[r²SCAN] Sr4PtAu (space group P4/mmm): unscreened plasma frequency = 3.08 eV, rms band velocity at the Fermi level = 4.44 ×10⁵ m/s, product of resistivity and mean free path = 25.0 ×10⁻¹⁶ Ω m², smallest principal plasma frequency = 3.00 eV, plasma frequency along the direction where it is highest = 3.23 eV, product of resistivity and electron mean free path along the most favourable axis = 23.7 ×10⁻¹⁶ Ω m²
[r2SCAN+U] MgW4O12 (space group P1): average QTAIM atomic volume of Mg = 5.3 Å³, average QTAIM atomic volume of W = 9.2 Å³, average QTAIM atomic volume of O = 13.9 Å³
[r2SCAN+U] Cu2O(SeO4) (space group C2/m): E_f = -0.79 eV/atom
[r2SCAN+U] Li6CrBr8 (space group I4/mmm): magnetization = 0.14 T
[r²SCAN] Na4(SeO4)2·3H2O (space group Fdd2): V/N = 11.1 A^3/atom [expt.: volume = 11.15 Å³/atom (100 K, diffraction)]
[r2SCAN+U] Ba2Co(BO3)2 (space group C2/m): elastic stiffness constant C11 = 168 GPa, elastic stiffness constant C12 = 119 GPa, elastic stiffness constant C13 = 29.8 GPa, elastic stiffness constant C22 = 253 GPa, elastic stiffness constant C23 = 64.4 GPa, elastic stiffness constant C33 = 103 GPa
[r²SCAN] BaPdAlSi2 (space group I-4m2): 450 nm reflectance = 49 %, 550 nm reflectance = 51 %, 633 nm reflectance = 46 %, 650 nm reflectance = 46 %
[r2SCAN+rVV10] Cs3YAc2S6 (space group C2/m): E_f = -2.17 eV/atom
[r2SCAN+rVV10] CuHgUI6 (space group C2): average QTAIM atomic volume of Cu = 16.3 Å³, average QTAIM atomic volume of Hg = 27.2 Å³, average QTAIM atomic volume of U = 22.9 Å³, average QTAIM atomic volume of I = 45.0 Å³
[r2SCAN + SOC] NaZnGaF6 (space group P-31c): valence-band spin-splitting energy = 0.00 meV, spin-splitting parameter α of the valence band = 0.00 eV Å, magnitude of the conduction-band spin splitting = 0.00 meV, linear spin-splitting coefficient of the conduction band = 0.00 eV Å
[r²SCAN] Sc4Pd15Sn (space group P4/mmm): average interband contribution to Im(ε) in the 800–2500 nm range = 22
[r²SCAN] Ruddlesden–Popper Nd2Ti2O5S2: magnitude of the S quadrupole coupling constant = 2.39 MHz, S NQR frequency ν_NQR (highest line) = 1.19 MHz
[r²SCAN] Nb6Mo5Ga (space group Immm): elastic shear modulus = 78.9 GPa, elastic modulus = 211 GPa, lateral contraction ratio ν = 0.33, ρ = 9.18 g/cm^3, bulk modulus B = 212 GPa, elastic anisotropy index Aᵁ = 0.11
[r2SCAN+U] SrNi2TeO6 (space group R3): net magnetic moment μ = 0.00 Bohr magnetons per atom
[r²SCAN] yttrium fluoride (YF3) (space group Cmcm): formation energy relative to the convex hull = 27 meV per atom, atomisation energy per atom = 6.15 eV/atom, ρ = 5.06 g/cm^3 [expt.: YF3 (Pnma): cohesive energy = 6.14 eV per atom (heats of formation); YF3 (orthorhombic YF3 type, Pnma): density = 5.069 g/cm³ (X-ray density, X-ray diffraction)]
[r2SCAN+U+rVV10] TiGeO3 (space group I4/m): Bader partial charge averaged over Ti sites = 2.34 e, Bader partial charge averaged over Ge sites = 1.38 e, Bader partial charge averaged over O sites = -1.24 e
[r²SCAN] SrPt3In3 (space group P63/m): Bader partial charge averaged over Sr sites = 1.45 e, Bader partial charge averaged over Pt sites = -1.08 e, Bader partial charge averaged over In sites = 0.60 e
[r2SCAN+rVV10] SnSb3As (space group Cc): occupation n_5s per Sn atom = 1.5, tin 5s band centre (filled states only, valence band top at zero) = -7.37 eV, occupation n_5p per Sn atom = 2.4, tin 5p band centre (filled states only, valence band top at zero) = -3.49 eV, occupation n_5s per Sb atom = 1.8, antimony 5s band centre (filled states only, valence band top at zero) = -8.81 eV
[r²SCAN] ScHfFeCo (space group F-43m) (remark: metallic, and in good metals electrons carry most of the heat): bulk/shear modulus ratio = 1.62, longitudinal elastic wave velocity (v_l) = 4.97 km s⁻¹, transverse sound velocity = 2.89 km s⁻¹, average sound velocity = 3.21 km s⁻¹, Debye temp. = 384 K, minimum lattice thermal conductivity = 0.97 W m⁻¹ K⁻¹
[r²SCAN] SrCaGaGe (space group Amm2): free-carrier plasma energy without interband screening = 2.38 eV, unscreened plasma energy (minimum over polarisation directions) = 0.99 eV, lowest plasmon frequency = 12.17 eV, interband absorption onset energy = 0.31 eV, solar-weighted absorptance of an optically thick sample = 56 %, luminous transmittance T_lum for a 10 nm thin film = 28 %
[r2SCAN+rVV10] C6H9NO6 (space group Cc): valence-band separation E_v1 − E_v2 = 0.00 eV
[r2SCAN+rVV10] KNaNpBr6 (space group P-31c): electron effective mass = 36.00 m_e
[r2SCAN+rVV10] NaPu3Cl8 (space group R-3m): magnetization = 0.64 T, spin polarization at the Fermi level = 100 %
[r²SCAN] Co2NiSi (space group I-4m2): unscreened plasma frequency = 5.48 eV, rms band velocity at the Fermi level = 4.01 ×10⁵ m/s, product of resistivity and mean free path = 8.46 ×10⁻¹⁶ Ω m², smallest principal plasma frequency = 5.18 eV, plasma frequency along the direction where it is highest = 6.02 eV, product of resistivity and electron mean free path along the most favourable axis = 7.99 ×10⁻¹⁶ Ω m²
[r2SCAN + SOC] CsMg(NH)(NH2) (space group Pnma): valence-band spin-splitting energy = 0.00 meV, spin-splitting parameter α of the valence band = 0.00 eV Å, magnitude of the conduction-band spin splitting = 0.00 meV, linear spin-splitting coefficient of the conduction band = 0.00 eV Å
[r²SCAN] BaNi2Ga9 (space group P6/mmm): maximum ρλ over the transport axes = 20.1 ×10⁻¹⁶ Ω m²
[r2SCAN+rVV10] C17H11Cl2CuN3 (space group P-1): net magnetic moment μ = 0.00 Bohr magnetons per atom
[r²SCAN] ZrPt9Sn2 (space group P4/mmm): electronic DOS at the Fermi energy = 0.27 per eV per atom
[r²SCAN] DyPd2Ga (space group Pnma): real dielectric function ε_1(633 nm) = -2.6, imaginary permittivity ε″ at 633 nm = 20
[r²SCAN] LaPt2B (space group P6222): elastic shear modulus = 35.0 GPa, elastic modulus = 96.8 GPa, lateral contraction ratio ν = 0.38, ρ = 12.6 g/cm^3, bulk modulus B = 135 GPa, elastic anisotropy index Aᵁ = 0.07
[r²SCAN] EuGe (space group Cmcm): average QTAIM atomic volume of Eu = 22.5 Å³, average QTAIM atomic volume of Ge = 29.8 Å³
[r2SCAN+rVV10] C13H9BrO (space group P-1): average QTAIM atomic volume of C = 10.6 Å³, average QTAIM atomic volume of H = 6.2 Å³, average QTAIM atomic volume of O = 17.4 Å³, average QTAIM atomic volume of Br = 37.5 Å³